Calculated properties

| compound | space group | system | method | remark | result | measured |
|---|---|---|---|---|---|---|
| rock salt lanthanum monosulphide | Fm-3m | +2% equibiaxial strain in (001) | optB88-vdW | - | cell volume per atom 27 Å3/atom | unstrained LaS (Fm-3m): volume 24.24 Å³/atom (diffraction) |
| rock-salt PbTe | Fm-3m | - | RPBE+SOC | doubtful: the gap is so narrow that the bands may be crossed or inverted | calculated smallest direct gap 0.055 eV | smallest direct gap 0.32 eV (rocksalt, 300 K, direct) |
| AgCu2Sn | P-6m2 | - | r²SCAN | without LO-TO splitting | top zone-centre optical mode 260 cm-1 | - |
| rhombohedral K4ZnP2 | R-3m | - | PBE+D3 | - | formation energy -0.5 eV per atom | - |